Relaxed structures from a DFT study of Te on P's site in GaP (F-43m)

They can include metastable forms and reference structures, such as a clean host or a free molecule. Learned potentials proposed many of the starting structures, and made any amorphous part.

A periodic cell (Ga27P26Te, charge +1), relaxed in r2SCAN:
54
Lattice="-8.178 0 8.178 0 8.178 8.178 -8.178 8.178 0" pbc="T T T"
Ga -5.447 2.73 2.727
Ga -2.721 5.449 2.731
Ga -0.14 2.881 2.867
Ga -5.296 8.034 2.88
P -4.085 4.086 4.088
P -6.826 6.788 4.115
P -9.56 9.527 4.112
Ga -2.723 2.731 5.452
Ga -5.443 5.447 5.452
Ga -0.004 5.449 5.452
Ga -10.903 5.461 5.45
Ga -8.168 8.188 5.466
Ga -2.722 8.168 5.452
Ga -5.453 10.901 5.473
P -6.841 4.113 6.789
P -9.542 6.822 6.811
P -4.086 6.811 6.815
P -12.242 9.528 6.793
P -6.81 9.54 6.825
P -9.537 12.263 6.816
Ga -5.31 2.881 8.034
Ga -0.149 8.038 8.024
Ga -2.723 5.45 8.171
Ga -8.174 5.48 8.179
Ga -10.889 8.187 8.184
Ga -5.447 8.175 8.175
Ga -8.178 10.906 8.176
Ga -2.747 10.902 8.18
Ga -5.457 13.617 8.185
P -9.562 4.113 9.513
P -12.239 6.788 9.528
P -6.812 6.824 9.541
Te -14.988 9.526 9.543
P -9.531 9.54 9.542
P -4.096 9.54 9.54
P -6.811 12.257 9.54
P -12.238 12.291 9.565
P -9.561 14.967 9.555
Ga -5.452 5.477 10.899
Ga -8.18 8.176 10.905
Ga -2.738 8.188 10.895
Ga -10.881 10.901 10.899
Ga -8.167 13.616 10.895
P -9.537 6.811 12.267
P -6.813 9.54 12.255
P -12.236 9.562 12.296
P -14.965 12.292 12.292
P -9.541 12.277 12.267
P -12.262 14.999 12.267
Ga -5.456 8.188 13.613
Ga -8.172 10.902 13.603
P -9.564 9.567 14.964
P -12.263 12.276 14.991
P -14.975 14.968 14.968

A periodic cell (Ga27P26Te, charge -1), relaxed in r2SCAN with forces of up to 0.19 eV/Å left:
54
Lattice="-8.178 0 8.178 0 8.178 8.178 -8.178 8.178 0" pbc="T T T"
Ga -5.437 2.756 2.735
Ga -0.076 2.812 2.789
Ga -5.368 8.135 2.805
Ga -10.904 8.19 2.764
P -4.072 4.121 4.101
P -6.812 6.809 4.104
P -9.548 9.564 4.123
Ga -13.591 8.188 5.447
Ga -8.181 2.738 5.458
Ga -10.897 5.457 5.455
Ga -5.435 5.488 5.47
Ga -8.163 8.196 5.46
Ga -2.673 8.159 5.503
Ga -10.875 10.943 5.474
P -6.815 4.123 6.79
P -9.534 6.83 6.821
P -12.229 9.563 6.798
P -6.804 9.555 6.829
P -9.52 12.298 6.831
P -4.095 6.825 6.854
Ga -0.758 7.367 7.422
Ga -5.385 2.809 8.094
Ga -10.895 2.738 8.173
Ga -8.168 5.469 8.184
Ga -10.895 8.198 8.189
Ga -5.446 8.192 8.195
Ga -8.173 10.924 8.181
Ga -10.92 13.616 8.216
Te -15.181 9.369 9.346
P -9.56 4.123 9.537
P -12.247 6.808 9.54
P -9.522 9.553 9.55
P -6.805 12.293 9.546
P -6.801 6.823 9.551
P -4.075 9.558 9.56
P -12.286 12.245 9.57
P -9.616 14.966 9.624
Ga -10.88 5.488 10.916
Ga -8.155 8.193 10.908
Ga -10.9 10.898 10.916
Ga -13.619 13.632 10.915
Ga -8.198 13.64 10.907
P -9.5 6.828 12.257
P -12.226 9.531 12.304
P -6.791 9.561 12.277
P -14.959 12.245 12.251
P -9.537 12.261 12.272
P -12.252 15.007 12.279
Ga -13.61 10.898 13.632
Ga -16.317 13.621 13.61
P -14.91 14.969 14.919
P -9.527 9.61 15.005
P -12.256 12.264 14.996
Ga -13.622 13.642 16.332

A periodic cell (Ga64P63Te, charge +1), relaxed in r2SCAN:
128
Lattice="-10.904 0 10.904 0 10.904 10.904 -10.904 10.904 0" pbc="T T T"
Ga -5.455 5.454 0.001
Ga -5.459 2.735 2.731
Ga -8.174 5.45 2.73
Ga -2.751 5.478 2.732
Ga -5.431 8.158 2.733
Ga -0.16 2.894 2.884
Ga -8.018 10.751 2.887
P -4.09 4.094 4.09
P -6.813 6.816 4.091
P -9.55 9.51 4.124
P -12.301 12.262 4.123
Ga -5.454 0.005 5.45
Ga -8.174 2.734 5.445
Ga -10.903 5.454 5.449
Ga -2.749 2.736 5.474
Ga -5.452 5.455 5.452
Ga -0.008 5.478 5.475
Ga -13.631 8.182 5.451
Ga -8.171 8.158 5.473
Ga -2.727 8.179 5.453
Ga -10.9 10.912 5.471
Ga -5.43 10.899 5.474
Ga -8.184 13.629 5.473
P -6.814 4.093 6.814
P -9.548 6.819 6.813
P -4.09 6.816 6.815
P -12.269 9.543 6.816
P -6.813 9.541 6.816
P -14.993 12.263 6.815
P -9.542 12.27 6.828
P -12.27 14.997 6.816
Ga -5.43 2.736 8.155
Ga -13.633 5.457 8.176
Ga -8.173 5.478 8.153
Ga -2.727 5.455 8.177
Ga -16.357 8.182 8.177
Ga -10.903 8.183 8.178
Ga -5.451 8.179 8.177
Ga -0.008 8.159 8.156
Ga -13.63 10.908 8.179
Ga -8.174 10.902 8.182
Ga -2.75 10.9 8.155
Ga -10.91 13.638 8.184
Ga -5.454 13.631 8.178
Ga -8.18 16.358 8.179
P -9.556 4.128 9.504
P -12.27 6.821 9.538
P -6.814 6.818 9.538
P -14.993 9.543 9.54
P -9.542 9.544 9.54
P -4.09 9.542 9.538
P -17.686 12.262 9.506
P -12.268 12.268 9.541
P -6.815 12.271 9.54
P -14.992 14.997 9.539
P -9.54 14.996 9.541
P -12.269 17.72 9.539
Ga -8.021 2.894 10.744
Ga -0.164 10.752 10.74
Ga -10.901 5.479 10.907
Ga -5.429 5.479 10.896
Ga -13.63 8.183 10.905
Ga -8.174 8.187 10.898
Ga -2.748 8.159 10.896
Ga -16.338 10.912 10.908
Ga -10.904 10.908 10.905
Ga -5.458 10.902 10.899
Ga -13.624 13.638 10.898
Ga -8.179 13.632 10.904
Ga -2.749 13.63 10.908
Ga -10.909 16.353 10.899
Ga -8.184 19.067 10.909
P -12.304 4.128 12.252
P -14.995 6.819 12.26
P -9.541 6.832 12.267
P -17.685 9.509 12.258
P -12.268 9.544 12.266
P -6.816 9.544 12.267
Te -20.447 12.271 12.266
P -14.98 12.27 12.266
P -9.541 12.27 12.267
P -4.103 12.27 12.267
P -17.684 15.032 12.279
P -12.267 14.996 12.268
P -6.816 14.996 12.265
P -14.992 17.722 12.273
P -9.541 17.709 12.266
P -12.302 20.414 12.275
Ga -8.183 5.477 13.626
Ga -10.91 8.187 13.634
Ga -5.454 8.183 13.628
Ga -13.626 10.902 13.634
Ga -8.18 10.907 13.628
Ga -2.746 10.913 13.625
Ga -16.336 13.629 13.624
Ga -10.904 13.632 13.629
Ga -13.629 16.358 13.628
Ga -10.899 19.067 13.624
P -12.27 6.818 14.994
P -14.992 9.541 14.995
P -9.541 9.543 14.993
P -17.684 12.283 15.029
P -12.268 12.271 14.993
P -6.816 12.268 14.992
P -20.433 15.032 15.028
P -14.992 14.998 14.994
P -9.543 14.996 14.992
P -17.717 17.725 14.994
P -12.269 17.721 14.993
P -14.995 20.447 14.993
Ga -10.909 10.903 16.35
Ga -8.18 8.183 16.354
Ga -13.63 13.631 16.354
Ga -16.356 16.361 16.356
P -12.27 9.542 17.718
P -14.994 12.276 17.718
P -9.541 12.27 17.705
P -17.718 14.998 17.72
P -12.271 14.999 17.716
P -20.439 17.722 17.72
P -14.994 17.724 17.718
P -17.719 20.447 17.716
Ga -8.183 10.912 19.062
Ga -10.9 13.63 19.058
P -12.304 12.285 20.407
P -14.996 14.998 20.442
P -17.719 17.721 20.443
P -20.436 20.414 20.41

A periodic cell (Ga64P63Te, charge -1), relaxed in r2SCAN:
128
Lattice="-10.904 0 10.904 0 10.904 10.904 -10.904 10.904 0" pbc="T T T"
Ga -2.734 5.462 2.733
Ga -5.442 8.169 2.728
Ga -0.083 2.807 2.805
Ga -8.1 10.83 2.803
Ga -13.639 10.895 2.752
P -4.091 4.088 4.091
P -6.813 6.81 4.09
P -9.541 9.519 4.106
P -12.286 12.27 4.117
Ga -5.445 5.455 5.457
Ga -8.175 8.169 5.461
Ga -10.901 10.904 5.455
Ga -13.637 13.634 5.465
Ga -8.177 13.623 5.457
P -6.811 4.088 6.812
P -9.544 6.811 6.811
P -4.081 6.817 6.822
P -12.268 9.536 6.813
P -6.813 9.538 6.816
P -14.996 12.259 6.809
P -9.54 12.264 6.819
P -12.265 14.994 6.815
Ga -10.906 2.73 8.175
Ga -8.17 5.463 8.168
Ga -10.904 8.176 8.177
Ga -5.451 8.183 8.189
Ga -19.054 10.894 8.168
Ga -13.631 10.902 8.176
Ga -8.174 10.902 8.18
Ga -2.701 10.886 8.202
Ga -16.34 13.634 8.169
Ga -10.903 13.632 8.179
Ga -13.617 16.352 8.191
P -9.54 4.114 9.515
P -12.268 6.811 9.539
P -6.813 6.811 9.543
P -14.994 9.536 9.54
P -9.541 9.538 9.541
P -17.689 12.27 9.52
P -12.266 12.264 9.54
P -6.812 12.265 9.54
P -14.993 14.994 9.543
P -9.538 14.993 9.538
P -12.264 17.717 9.542
P -4.101 9.537 9.555
Ga -0.742 10.143 10.162
Ga -8.097 2.808 10.818
Ga -13.633 2.731 10.9
Ga -10.902 5.454 10.905
Ga -13.63 8.175 10.904
Ga -8.174 8.177 10.905
Ga -16.352 10.904 10.906
Ga -10.901 10.904 10.906
Ga -5.456 10.897 10.905
Ga -13.628 13.632 10.903
Ga -8.177 13.628 10.899
Ga -16.36 16.349 10.912
Ga -5.458 16.347 10.897
Ga -10.911 16.353 10.895
Ga -13.638 19.07 10.92
Te -20.614 12.108 12.094
P -12.292 4.114 12.267
P -14.996 6.81 12.263
P -9.54 6.815 12.267
P -17.7 9.518 12.266
P -12.266 9.538 12.267
P -6.814 9.536 12.272
P -14.988 12.264 12.267
P -9.538 12.266 12.269
P -4.084 12.262 12.272
P -17.714 14.994 12.277
P -12.269 14.993 12.268
P -6.819 14.989 12.268
P -15.015 17.695 12.273
P -9.544 17.721 12.262
P -12.327 20.41 12.343
Ga -8.178 5.456 13.63
Ga -10.902 8.178 13.633
Ga -13.627 10.903 13.633
Ga -8.175 10.896 13.632
Ga -16.35 13.623 13.63
Ga -10.909 13.628 13.629
Ga -5.451 13.626 13.627
Ga -13.639 16.352 13.633
Ga -8.182 16.358 13.625
Ga -16.357 19.07 13.633
Ga -10.917 19.078 13.631
P -12.264 6.811 14.995
P -14.991 9.538 14.994
P -9.535 9.536 14.993
P -17.703 12.265 15.008
P -12.267 12.266 14.996
P -6.818 12.269 14.99
P -20.435 14.994 14.998
P -14.992 14.984 14.997
P -9.539 14.988 14.988
P -17.717 17.713 14.994
P -12.265 17.707 14.995
P -15.003 20.441 15.002
Ga -5.461 10.892 16.346
Ga -10.909 16.347 16.349
Ga -13.631 19.076 16.35
Ga -13.618 8.183 16.356
Ga -16.344 10.906 16.367
Ga -10.902 10.897 16.351
Ga -13.637 13.621 16.365
Ga -8.18 13.626 16.357
Ga -21.799 16.349 16.352
Ga -16.354 16.351 16.357
Ga -19.078 19.07 16.355
P -12.252 9.537 17.705
P -14.989 12.252 17.723
P -9.535 12.261 17.723
P -17.714 14.984 17.719
P -12.263 14.991 17.712
P -20.439 17.696 17.697
P -14.99 17.713 17.722
P -17.708 20.441 17.707
Ga -16.347 13.621 19.075
Ga -13.629 16.343 19.082
Ga -19.078 16.352 19.072
Ga -21.791 19.071 19.073
Ga -16.361 19.076 19.081
P -12.289 12.338 20.422
P -14.998 14.991 20.449
P -17.716 17.707 20.446
P -20.368 20.41 20.385
Ga -19.08 19.078 21.794

A periodic cell (Ga27P26Te, net moment 1 μB), relaxed in HSE06:
54
Lattice="-8.178 0 8.178 0 8.178 8.178 -8.178 8.178 0" pbc="T T T"
Ga -5.447 2.722 2.726
Ga -2.724 5.438 2.722
Ga -0.148 2.87 2.861
Ga -5.288 8.002 2.888
P -4.088 4.091 4.086
P -6.837 6.782 4.111
P -9.56 9.527 4.099
Ga -2.731 2.718 5.443
Ga -0.015 5.443 5.438
Ga -2.731 8.161 5.443
Ga -5.449 5.438 5.45
Ga -8.182 8.175 5.455
Ga -5.459 10.892 5.463
P -6.851 4.104 6.786
P -9.55 6.823 6.803
P -4.099 6.814 6.81
P -12.254 9.528 6.79
P -6.823 9.535 6.816
P -9.548 12.267 6.803
Ga -5.315 2.87 8.025
Ga -0.167 8.013 8.006
Ga -2.735 5.443 8.162
Ga -8.188 5.463 8.165
Ga -10.899 8.176 8.171
Ga -5.455 8.171 8.17
Ga -8.191 10.9 8.162
Ga -2.751 10.892 8.17
Ga -5.461 13.608 8.175
P -9.565 4.105 9.502
P -12.243 6.784 9.516
P -6.821 6.813 9.532
Te -14.993 9.506 9.54
P -9.537 9.537 9.529
P -4.101 9.536 9.537
P -6.819 12.25 9.534
P -9.569 14.963 9.546
P -12.25 12.287 9.557
Ga -5.454 5.463 10.898
Ga -8.184 8.171 10.895
Ga -2.739 8.177 10.893
Ga -10.893 10.892 10.89
Ga -8.179 13.608 10.891
P -9.543 6.814 12.252
P -6.817 9.536 12.251
P -12.245 9.562 12.287
P -14.972 12.286 12.283
P -9.547 12.269 12.254
P -12.268 15 12.262
Ga -5.458 8.177 13.612
Ga -8.185 10.892 13.6
Ga -10.91 13.629 13.621
P -9.57 9.561 14.959
P -12.274 12.269 14.986
P -14.983 14.961 14.959

A periodic cell (Ga27P26Te, net moment 1 μB), relaxed in DD-RSH-CAM:
54
Lattice="-8.178 0 8.178 0 8.178 8.178 -8.178 8.178 0" pbc="T T T"
Ga -5.447 2.722 2.726
Ga -2.724 5.438 2.722
Ga -0.148 2.87 2.861
Ga -5.288 8.002 2.888
P -4.088 4.091 4.086
P -6.837 6.782 4.111
P -9.56 9.527 4.099
Ga -2.731 2.718 5.443
Ga -0.015 5.443 5.438
Ga -2.731 8.161 5.443
Ga -5.449 5.438 5.45
Ga -8.182 8.175 5.455
Ga -5.459 10.892 5.463
P -6.851 4.104 6.786
P -9.55 6.823 6.803
P -4.099 6.814 6.81
P -12.254 9.528 6.79
P -6.823 9.535 6.816
P -9.548 12.267 6.803
Ga -5.315 2.87 8.025
Ga -0.167 8.013 8.006
Ga -2.735 5.443 8.162
Ga -8.188 5.463 8.165
Ga -10.899 8.176 8.171
Ga -5.455 8.171 8.17
Ga -8.191 10.9 8.162
Ga -2.751 10.892 8.17
Ga -5.461 13.608 8.175
P -9.565 4.105 9.502
P -12.243 6.784 9.516
P -6.821 6.813 9.532
Te -14.993 9.506 9.54
P -9.537 9.537 9.529
P -4.101 9.536 9.537
P -6.819 12.25 9.534
P -9.569 14.963 9.546
P -12.25 12.287 9.557
Ga -5.454 5.463 10.898
Ga -8.184 8.171 10.895
Ga -2.739 8.177 10.893
Ga -10.893 10.892 10.89
Ga -8.179 13.608 10.891
P -9.543 6.814 12.252
P -6.817 9.536 12.251
P -12.245 9.562 12.287
P -14.972 12.286 12.283
P -9.547 12.269 12.254
P -12.268 15 12.262
Ga -5.458 8.177 13.612
Ga -8.185 10.892 13.6
Ga -10.91 13.629 13.621
P -9.57 9.561 14.959
P -12.274 12.269 14.986
P -14.983 14.961 14.959

A periodic cell (Ga27P26Te, charge +1), relaxed in HSE06:
54
Lattice="-8.178 0 8.178 0 8.178 8.178 -8.178 8.178 0" pbc="T T T"
Ga -5.447 2.73 2.727
Ga -2.721 5.449 2.731
Ga -0.14 2.881 2.867
Ga -5.296 8.034 2.88
P -4.085 4.086 4.088
P -6.826 6.788 4.115
P -9.56 9.527 4.112
Ga -2.723 2.731 5.452
Ga -5.443 5.447 5.452
Ga -0.004 5.449 5.452
Ga -10.903 5.461 5.45
Ga -8.168 8.188 5.466
Ga -2.722 8.168 5.452
Ga -5.453 10.901 5.473
P -6.841 4.113 6.789
P -9.542 6.822 6.811
P -4.086 6.811 6.815
P -12.242 9.528 6.793
P -6.81 9.54 6.825
P -9.537 12.263 6.816
Ga -5.31 2.881 8.034
Ga -0.149 8.038 8.024
Ga -2.723 5.45 8.171
Ga -8.174 5.48 8.179
Ga -10.889 8.187 8.184
Ga -5.447 8.175 8.175
Ga -8.178 10.906 8.176
Ga -2.747 10.902 8.18
Ga -5.457 13.617 8.185
P -9.562 4.113 9.513
P -12.239 6.788 9.528
P -6.812 6.824 9.541
Te -14.988 9.526 9.543
P -9.531 9.54 9.542
P -4.096 9.54 9.54
P -6.811 12.257 9.54
P -12.238 12.291 9.565
P -9.561 14.967 9.555
Ga -5.452 5.477 10.899
Ga -8.18 8.176 10.905
Ga -2.738 8.188 10.895
Ga -10.881 10.901 10.899
Ga -8.167 13.616 10.895
P -9.537 6.811 12.267
P -6.813 9.54 12.255
P -12.236 9.562 12.296
P -14.965 12.292 12.292
P -9.541 12.277 12.267
P -12.262 14.999 12.267
Ga -5.456 8.188 13.613
Ga -8.172 10.902 13.603
P -9.564 9.567 14.964
P -12.263 12.276 14.991
P -14.975 14.968 14.968

A periodic cell (Ga27P26Te, charge -1), relaxed in HSE06:
54
Lattice="-8.178 0 8.178 0 8.178 8.178 -8.178 8.178 0" pbc="T T T"
Ga -5.444 2.754 2.731
Ga -0.053 2.798 2.781
Ga -5.383 8.147 2.791
Ga -10.908 8.19 2.765
P -4.072 4.114 4.102
P -6.808 6.814 4.098
P -9.543 9.566 4.116
Ga -13.588 8.189 5.445
Ga -8.173 2.737 5.458
Ga -10.895 5.449 5.456
Ga -5.439 5.484 5.471
Ga -8.163 8.197 5.457
Ga -2.668 8.168 5.504
Ga -10.875 10.935 5.477
P -6.811 4.116 6.8
P -9.534 6.829 6.818
P -4.089 6.825 6.848
P -12.236 9.565 6.806
P -6.803 9.556 6.826
P -9.524 12.3 6.829
Ga -0.744 7.39 7.434
Ga -5.393 2.797 8.117
Ga -10.895 2.738 8.18
Ga -13.625 5.467 8.158
Ga -8.168 5.468 8.184
Ga -10.895 8.197 8.188
Ga -5.446 8.189 8.19
Ga -8.177 10.923 8.175
Ga -10.911 13.625 8.217
Te -15.203 9.347 9.323
P -9.55 4.116 9.544
P -12.253 6.814 9.544
P -6.802 6.824 9.55
P -9.528 9.557 9.549
P -6.811 12.292 9.54
P -4.081 9.556 9.559
P -12.282 12.246 9.571
P -9.612 14.976 9.627
Ga -10.881 5.484 10.915
Ga -8.161 8.19 10.905
Ga -10.902 10.898 10.923
Ga -13.618 13.631 10.913
Ga -8.195 13.644 10.904
P -9.503 6.827 12.261
P -12.235 9.525 12.298
P -6.793 9.555 12.272
P -14.958 12.248 12.252
P -9.527 12.263 12.271
P -12.25 15.001 12.281
Ga -13.607 10.899 13.63
Ga -16.317 13.628 13.621
P -14.906 14.977 14.921
P -9.526 9.62 15.006
P -12.257 12.266 15.004

A periodic cell (Ga27P26Te, atomic moments summing to 0.3 μB), relaxed in HSE06:
54
Lattice="-8.178 0 8.178 0 8.178 8.178 -8.178 8.178 0" pbc="T T T"
Ga -5.447 2.722 2.726
Ga -2.724 5.438 2.722
Ga -0.148 2.87 2.861
Ga -5.288 8.002 2.888
P -4.088 4.091 4.086
P -6.837 6.782 4.111
P -9.56 9.527 4.099
Ga -2.731 2.718 5.443
Ga -0.015 5.443 5.438
Ga -2.731 8.161 5.443
Ga -5.449 5.438 5.45
Ga -8.182 8.175 5.455
Ga -5.459 10.892 5.463
P -6.851 4.104 6.786
P -9.55 6.823 6.803
P -4.099 6.814 6.81
P -12.254 9.528 6.79
P -6.823 9.535 6.816
P -9.548 12.267 6.803
Ga -5.315 2.87 8.025
Ga -0.167 8.013 8.006
Ga -2.735 5.443 8.162
Ga -8.188 5.463 8.165
Ga -10.899 8.176 8.171
Ga -5.455 8.171 8.17
Ga -8.191 10.9 8.162
Ga -2.751 10.892 8.17
Ga -5.461 13.608 8.175
P -9.565 4.105 9.502
P -12.243 6.784 9.516
P -6.821 6.813 9.532
Te -14.993 9.506 9.54
P -9.537 9.537 9.529
P -4.101 9.536 9.537
P -6.819 12.25 9.534
P -9.569 14.963 9.546
P -12.25 12.287 9.557
Ga -5.454 5.463 10.898
Ga -8.184 8.171 10.895
Ga -2.739 8.177 10.893
Ga -10.893 10.892 10.89
Ga -8.179 13.608 10.891
P -9.543 6.814 12.252
P -6.817 9.536 12.251
P -12.245 9.562 12.287
P -14.972 12.286 12.283
P -9.547 12.269 12.254
P -12.268 15 12.262
Ga -5.458 8.177 13.612
Ga -8.185 10.892 13.6
Ga -10.91 13.629 13.621
P -9.57 9.561 14.959
P -12.274 12.269 14.986
P -14.983 14.961 14.959

A periodic cell (Ga27P26Te, charge +1), relaxed in DD-RSH-CAM:
54
Lattice="-8.178 0 8.178 0 8.178 8.178 -8.178 8.178 0" pbc="T T T"
Ga -5.447 2.73 2.727
Ga -2.721 5.449 2.731
Ga -0.14 2.881 2.867
Ga -5.296 8.034 2.88
P -4.085 4.086 4.088
P -6.826 6.788 4.115
P -9.56 9.527 4.112
Ga -2.723 2.731 5.452
Ga -5.443 5.447 5.452
Ga -0.004 5.449 5.452
Ga -10.903 5.461 5.45
Ga -8.168 8.188 5.466
Ga -2.722 8.168 5.452
Ga -5.453 10.901 5.473
P -6.841 4.113 6.789
P -9.542 6.822 6.811
P -4.086 6.811 6.815
P -12.242 9.528 6.793
P -6.81 9.54 6.825
P -9.537 12.263 6.816
Ga -5.31 2.881 8.034
Ga -0.149 8.038 8.024
Ga -2.723 5.45 8.171
Ga -8.174 5.48 8.179
Ga -10.889 8.187 8.184
Ga -5.447 8.175 8.175
Ga -8.178 10.906 8.176
Ga -2.747 10.902 8.18
Ga -5.457 13.617 8.185
P -9.562 4.113 9.513
P -12.239 6.788 9.528
P -6.812 6.824 9.541
Te -14.988 9.526 9.543
P -9.531 9.54 9.542
P -4.096 9.54 9.54
P -6.811 12.257 9.54
P -12.238 12.291 9.565
P -9.561 14.967 9.555
Ga -5.452 5.477 10.899
Ga -8.18 8.176 10.905
Ga -2.738 8.188 10.895
Ga -10.881 10.901 10.899
Ga -8.167 13.616 10.895
P -9.537 6.811 12.267
P -6.813 9.54 12.255
P -12.236 9.562 12.296
P -14.965 12.292 12.292
P -9.541 12.277 12.267
P -12.262 14.999 12.267
Ga -5.456 8.188 13.613
Ga -8.172 10.902 13.603
P -9.564 9.567 14.964
P -12.263 12.276 14.991
P -14.975 14.968 14.968

A periodic cell (Ga27P26Te, charge -1), relaxed in DD-RSH-CAM:
54
Lattice="-8.178 0 8.178 0 8.178 8.178 -8.178 8.178 0" pbc="T T T"
Ga -5.446 2.756 2.735
Ga -8.192 5.468 2.728
Ga -0.049 2.793 2.775
Ga -5.383 8.149 2.786
Ga -10.911 8.199 2.766
P -4.075 4.115 4.106
P -6.806 6.818 4.098
P -9.541 9.57 4.116
Ga -13.589 8.188 5.443
Ga -8.173 2.735 5.459
Ga -10.893 5.45 5.457
Ga -5.44 5.487 5.474
Ga -8.164 8.198 5.458
Ga -2.665 8.169 5.503
Ga -10.874 10.937 5.478
P -6.812 4.116 6.801
P -9.534 6.83 6.818
P -4.089 6.83 6.849
P -12.235 9.563 6.804
P -6.804 9.56 6.824
P -9.525 12.304 6.832
Ga -0.739 7.387 7.442
Ga -5.394 2.791 8.114
Ga -10.895 2.736 8.181
Ga -13.624 5.464 8.161
Ga -8.17 5.466 8.185
Ga -10.896 8.197 8.189
Ga -5.449 8.191 8.189
Ga -8.18 10.923 8.176
Ga -10.914 13.628 8.218
Te -15.214 9.334 9.309
P -9.551 4.115 9.544
P -12.251 6.812 9.545
P -6.803 6.825 9.548
P -9.53 9.558 9.549
P -6.813 12.292 9.542
P -4.085 9.559 9.559
P -12.285 12.245 9.569
P -9.613 14.98 9.632
Ga -10.882 5.482 10.919
Ga -8.163 8.19 10.903
Ga -10.901 10.902 10.923
Ga -13.617 13.634 10.91
P -14.954 12.246 12.247
P -9.5 6.827 12.262
P -12.231 9.524 12.297
P -6.795 9.555 12.272
P -9.525 12.265 12.271
P -12.248 15.002 12.281
Ga -13.604 10.898 13.628
Ga -16.316 13.621 13.617
P -14.906 14.974 14.921
P -9.52 9.616 15.013
P -12.256 12.266 15.003

A periodic cell (Ga27P26Te, atomic moments summing to 0.3 μB), relaxed in DD-RSH-CAM:
54
Lattice="-8.178 0 8.178 0 8.178 8.178 -8.178 8.178 0" pbc="T T T"
Ga -5.447 2.722 2.726
Ga -2.724 5.438 2.722
Ga -0.148 2.87 2.861
Ga -5.288 8.002 2.888
P -4.088 4.091 4.086
P -6.837 6.782 4.111
P -9.56 9.527 4.099
Ga -2.731 2.718 5.443
Ga -0.015 5.443 5.438
Ga -2.731 8.161 5.443
Ga -5.449 5.438 5.45
Ga -8.182 8.175 5.455
Ga -5.459 10.892 5.463
P -6.851 4.104 6.786
P -9.55 6.823 6.803
P -4.099 6.814 6.81
P -12.254 9.528 6.79
P -6.823 9.535 6.816
P -9.548 12.267 6.803
Ga -5.315 2.87 8.025
Ga -0.167 8.013 8.006
Ga -2.735 5.443 8.162
Ga -8.188 5.463 8.165
Ga -10.899 8.176 8.171
Ga -5.455 8.171 8.17
Ga -8.191 10.9 8.162
Ga -2.751 10.892 8.17
Ga -5.461 13.608 8.175
P -9.565 4.105 9.502
P -12.243 6.784 9.516
P -6.821 6.813 9.532
Te -14.993 9.506 9.54
P -9.537 9.537 9.529
P -4.101 9.536 9.537
P -6.819 12.25 9.534
P -9.569 14.963 9.546
P -12.25 12.287 9.557
Ga -5.454 5.463 10.898
Ga -8.184 8.171 10.895
Ga -2.739 8.177 10.893
Ga -10.893 10.892 10.89
Ga -8.179 13.608 10.891
P -9.543 6.814 12.252
P -6.817 9.536 12.251
P -12.245 9.562 12.287
P -14.972 12.286 12.283
P -9.547 12.269 12.254
P -12.268 15 12.262
Ga -5.458 8.177 13.612
Ga -8.185 10.892 13.6
Ga -10.91 13.629 13.621
P -9.57 9.561 14.959
P -12.274 12.269 14.986
P -14.983 14.961 14.959
